Simulation summary

r2SCAN run on Si3C(001) in Cmcm, 5.0 Å thin film finished: surface energy per unit area = 1.6 J/m2
AM05 run on LaNi9In2(100) in P4/mbm, 12.3 Å thin film finished: magnetic moment = 0.1 μB per atom
r2SCAN+SOC run on Pt6AuCu5 in Immm, neutral Cu vacancy (site 2 of 3), 36-atom supercell, elemental reference states (remark: doubtful: it includes the strain energy of another functional's geometry) finished: formation enthalpy = 1.5 eV
HSE06 run on Mo3Ir in Pm-3n, Ti substituting for Mo, 1 of 24 replaced finished: substitution energy E_sub = -1.5 eV
PBEsol run on MoCoSi(110) in F-43m, 3.9 Å thin film finished: surface energy per unit area = 2.4 J/m2
r2SCAN run on Hf2Zr3MoN6 in P31m, neutral Mo-on-Hf antisite defect, 36-atom supercell finished: near-Fermi-level density of states (DOS, window half-width ≈ 0.4 eV) = 0.366 states/eV per atom
PBEsol run on LaFe4Al8 in C2/m finished: near-Fermi-level density of states (DOS, window half-width ≈ 0.4 eV) = 0.630 states/eV per atom, spin polarisation of the electronic states near the Fermi level = -31.75 %, maximum atom-resolved spin moment = 1.513 Bohr magnetons
r2SCAN run on MgEr2 in I4/mmm (remark: doubtful) finished: volume = 29 Å^3/atom
TM run on ordered RuGe0.5Si0.5(110) in Fm-3m, 4.2 Å thin film finished: calculated band-gap energy = 0.0 eV [experiment: bulk RuGe0.5Si0.5 (alloy, P213): band gap 0.2 eV (electrical transport)]
r2SCAN run on ordered In0.25Ga0.75Se0.75S0.25, isolated sheet finished: ionisation energy = 6.1 eV
PBEsol run on Rb3As2 in C2/c, (110) surface, 12.6 Å film finished: near-Fermi-level density of states (DOS, window half-width ≈ 0.2 eV) = 0.921 states/eV per atom
PBEsol run on Fe2Ir(110) in C2/m, 7.9 Å thin film finished: magnetic moment = 1.7 μB per atom
HSE06 run on gamma-lithium tetrathiophosphate, I substituting for S (site 2 of 3), 1 of 16 replaced finished: lattice parameter a = 7.756 Å, b lattice parameter = 6.536 Å, unit-cell edge length c = 6.440 Å, average nearest-neighbor distance at the doped site = 2.601 Å, volumetric strain based on volume per atom = 3.721 %
r2SCAN+D4 run on gray As in R-3m, sheet, 1 layer finished: calculated band-gap energy = 1.9 eV [experiment: bulk As (amorphous): band gap 1.18 eV (300 K)]
v2-sregTM run on RuCo7Ni4 in P3m1, Ag substituting for Ni (site 4 of 4), 8.33% Ag substitution finished: near-Fermi-level density of states (DOS, window half-width ≈ 0.4 eV) = 1.003 states/eV per atom, spin polarisation of the electronic states near the Fermi level = -51.66 %, total spin moment ms of the cell = 40.94 Bohr magnetons, maximum atom-resolved spin moment = 1.799 Bohr magnetons
RPA@r2SCAN run on ordered Ta0.5Nb0.5Ni3 in Cmmm finished: formation energy referenced to the I4/mmm phases of TaNi3 and NbNi3 = 3.214 meV atom⁻¹